MACE-MPA-0 (machine-learned potential) predicts that SrTiO3 (space group Amm2, no. 38) (biaxial ε∥ = -2%, (010) plane) has a volume of 12.0 Å³ per atom. Measurements on unstrained SrTiO3 (Pm-3m) find a volume of 11.85 Å³/atom (diffraction). DFT (LDA) gives ordered GaTe0.5Se0.5 (space group R3m, no. 160) an elastic constant C33 of 37.13 GPa, an elastic constant C44 of 13.46 GPa and a Poisson's ratio (Hill average) of 0.245. PBE+D3 gives cinnabar (HgS) (biaxial ε∥ = -2.25%, (10-10) plane) a hole mass (harmonic mean over directions) of 0.825 m_e. DFT-PBEsol gives CsPbBrCl2 (space group P4/mmm) (+1.5% uniaxial strain along [001]) a mean electron effective mass of 0.21 electron masses. GW (G0W0@PBEsol) gives β-NaBH4 (space group P42/nmc, no. 137) (P-421c before relaxation) a computed smallest direct gap of 9.117 eV. DFT-r2SCAN predicts that TaNbO5 (space group Pmc21, no. 26) has a mean electron effective mass of 0.81 electron masses. DFT-r2SCAN predicts that In3AsSb2 (space group I-4m2, no. 119) has a volume of 32.9 Å³ per atom. PET-MAD-S 1.6 (machine-learned potential) predicts that Ba2HfPbO6 (space group P4/mmm) has a bulk modulus of 139 GPa. DFT-PBE gives AlB2-type ZrB2 (space group P6/mmm, no. 191) a volume of 10.3 Å³ per atom. Experimentally, it has a volume of 10.18 Å³/atom (diffraction). PW91 predicts that Heusler Co2MnGa (ε_[110] = +1.5%, uniaxial) has a density of states within about 0.2 eV of the Fermi level of 0.592 states/eV per atom, a mean Fermi velocity of 1.940 10⁵ m/s, a spin polarisation near the Fermi level of 68.17 % and a largest spin moment on one atom of 2.710 μB. In experiments on unstrained Co2MnGa (L21, Fm-3m), the ordered moment is 3 μB (for Mn). DFT-PBE gives G-phase Ta6Fe16Si7 a lattice constant a of 11.19 Å. PBE+D3(BJ) predicts that Sb2Te3 (space group R-3m, no. 166) has an elastic constant C44 of 37.19 GPa. DFT-PBE gives Li2PdC2 (space group P-3m1) a volume of 13.4 Å³ per atom. MACE-MPA-0 (machine-learned potential) gives ordered Sn0.1Ge0.6Si0.3 (space group Cm, no. 8) (ε_[100] = +1.2%, uniaxial) a volume of 23.5 Å³ per atom. PET-OMat-S (machine-learned potential) gives CuFeSeTe (space group R3m, no. 160) a lowest optical phonon at the zone centre (negative if imaginary) of 68.42 cm⁻¹. DFT-PBE gives MgIrSb2 (space group R3m) a volume of 29.6 Å³ per atom.